We ran PBE+D4 on 2H-AgGaO2 (P63/mmc) and found that its V/N is 12.2 Å^3/atom. Experimentally, AgGaO2 (Pna21) has a volume of 13.59 Å³/atom (293 K, diffraction).

When B1 TaC (+2.25% biaxial strain in the (110) plane) is calculated with DFT-PBEsol (remark: doubtful), the total energy per atom referenced to zero strain is 21.65 meV/atom.

We ran HSE06@PBE on Ba2CaWO6 (#225) (+1.6% biaxial strain in the (001) plane, other dimensions held) and found that its calculated Eg^dir is 4.620 eV. When unstrained Ba2CaWO6 (I4/m) is measured, the band gap is 3.6 eV (powder, diffuse reflectance).

We ran GFN1-xTB (tight binding) on InP (+2% biaxial strain in the (001) plane) and found that its lowest zone-centre optic mode frequency (negative when imaginary) is 322.0 cm^-1.